compound, space group, theory, "calculated direct gap Eg,dir [eV]", measured
ferroelectric LiNbO3, R3c, HSE06@PBE, 5.483, smallest direct gap = 4.12 eV (optical absorption)